First-principles data

compound; symmetry; case; method; remark; result; experimental value
orthorhombic TiTe3Se; Ama2; -; PBEsol+DMFT; -; "largest screened d-shell local moment in the paramagnetic phase 0.131 Bohr magnetons; maximum instantaneous local moment of a d shell 1.575 Bohr magnetons; m*/m_band 1.108"; -
orthorhombic TiAu3; Pmmn; -; EAM (force field); without LO-TO splitting; highest-frequency Γ mode without LO–TO splitting 187 cm⁻¹; -
monoclinic Sr2MnO3; C2/c; -1% biaxial strain in the (001) plane; GGA-PBEsol; not the ground state; mean atomic volume 15.0 A^3/atom; -
BaSbO3; Pm-3m; at 2 GPa; LDA; -; "νH 0.268; polycrystalline P-wave velocity 6.106 km/s; aggregate shear-wave velocity VS 3.438 km/s; ΘD (elastic) 463.7 K"; -
In2Al4P5Sb; P3m1; -; GGA-PBEsol; -; formation energy per atom -0.34 eV per atom; -
orthorhombic Nb3VPt8; Immm; -; GGA-PBEsol; -; bulk modulus B 262 GPa; -
rhombohedral InBi2Se4; R-3m; -; HSE; -; electronic DOS in a window of about ±0.2 eV centered on the Fermi energy 0.577 states/eV per atom; -
monoclinic ordered Cd0.5Zn0.5Te0.25S0.75; Cm; -; rMS-RPBEl; -; average electron effective mass 0.14 m0; -
rhombohedral Pb3CdS2Se2; R3m; -; HSE; -; "length of lattice vector a 4.200 Å; cell parameter along the c axis 41.18 Å; D_calc 7.572 g/cc; avg. NN distance rNN 2.938 Å; minimum distance from Pb to its nearest neighbors 2.968 Å; longest Pb bond length in the first coordination shell 3.056 Å"; -
rhombohedral LuBiO2; R-3m; -0.75% uniaxial strain along [0001]; r²SCAN; -; "electronic DOS in a window of about ±0.2 eV centered on the Fermi energy 0.113 states/eV per atom; E(ε) − E(0) 0.794 meV atom⁻¹; axial stress under uniaxial loading (tensile positive) -1.793 GPa"; -
L12 VCo3; -; +3% biaxial strain in the (111) plane; r²SCAN; -; mean atomic volume 11.0 A^3/atom; unstrained VCo3 (P6/mmm): volume 11.21 Å³/atom (diffraction)
Cu2HfTe3; P21/m; -; rVV10; -; bulk modulus B 29 GPa; -
triclinic C15H10O2; P-1; at 2 GPa; PET-OMat-S+D3(BJ) (machine-learned potential); -; lowest zone-center optical phonon frequency (negative if imaginary) 56.37 cm⁻¹; -
tetragonal carbon dioxide (CO2); P42/mnm; at 4 GPa; rVV10; -; mean atomic volume 11.4 A^3/atom; CO2 (Pa-3) at ambient pressure: volume 14.82 Å³/atom (150 K, diffraction)
CoAu3In3Sn; Pmm2; no spin; optPBE-vdW; doubtful: it includes the strain energy of another functional's geometry; energy relative to the ferromagnetically initialized state 9.17 meV per Co atom; -
orthorhombic W2Ag; Fmmm; -; GGA-PBEsol; -; formation energy per atom 0.42 eV per atom; -